Computed values

Calculations on neutral H in an interstitial position in Mg1 Mo1 Zr2 (P4/mmm, #123) (relative to the pure elements, supercell of 32 atoms) with r²SCAN+SOC (remark: doubtful: it includes the strain energy of another functional's geometry) yield a defect formation energy of -0.53 eV.
Measurements on undoped Ba5 In4 S7 Te4 (Imm2) find a band gap of 2.13 eV (optical absorption edge). With HSE06, we obtain for a substitutional Ga impurity at the In site (next to 2 S) in Ba5 In4 S7 Te4 (Imm2, #44) (1 of 8 replaced) a calculated widest gap near the Fermi level of 2.049 eV and a calculated gap between filled and empty levels of 2.049 eV.
With PBEsol, we obtain for a (111)-oriented Fe surface (Fm-3m, #225) (film 7.9 angstroms in thickness) (remark: doubtful) a largest spin moment on one atom of 1.642 μB.
Calculations on a film with its surfaces parallel to the (010) planes of Ag5 Au6 Sn1 (~9 Å thick ({11-20} of the parent hexagonal lattice), outermost Ag replaced by Li) with HSE06 yield a density of states within about 0.2 eV of the Fermi level of 0.290 states/eV per atom.
With r2SCAN, we obtain for a substitutional Ni impurity at the Zn site in kesterite-type Cu2ZnGeTe4 (1 of 4 replaced) (remark: doubtful: the moment doesn't fit the electron count, so bands are partly filled on this k-mesh) a calculated gap between filled and empty levels of 0.000 eV.
Calculations on a (11-20)-oriented Hf1 N2 Sc1 surface (R-3m, #166) (film 9.5 angstroms in thickness) with r²SCAN+SOC (remark: doubtful: it includes the strain energy of another functional's geometry) yield a surface energy of 3.14 J/m2.
With HSE06, we obtain for Sn substituting for Sb (site 2 of 2) in Al5As2Sb3 (Cm) (1 in 9) (remark: doubtful) a calculated widest gap near the Fermi level of 0.576 eV, a net spin moment of the cell of 0.500 μB and a largest spin moment on one atom of 0.085 μB.
With r2SCAN, we obtain for ordered In0.25Al0.25Ga0.5P0.75As0.25 (Pm, #6) a longitudinal speed of sound in a polycrystal of 5.796 km/s, a transverse speed of sound in a polycrystal of 3.320 km/s and an elastic Debye temperature of 390.7 K.
Calculations on Ca5Mg (P-62m) with r²SCAN+D3(BJ)-ATM yield a density of states within about 0.4 eV of the Fermi level of 1.040 states/eV per atom.
Calculations on a substitutional Os impurity at the Fe site in CsCl-type FeSi (3.12% Os doping) with r²SCAN+SOC (remark: doubtful) yield a density of states within about 0.4 eV of the Fermi level of 0.392 states/eV per atom.
Calculations on a substitutional Cu impurity at the Ni site in Al4 Ni1 Pt1 Ru2 (P4/mmm, #123) (1 of 4 replaced) with r2SCAN yield a density of states within about 0.4 eV of the Fermi level of 0.259 states/eV per atom.
With r2SCAN, we obtain for a film with its surfaces parallel to the (100) planes of Al2 Au1 Ga1 La1 (t_film ≈ 9 Å, surface ∥ parent {100}_tet, Zn replacing the outermost Al) a density of states within about 0.2 eV of the Fermi level of 0.620 states/eV per atom.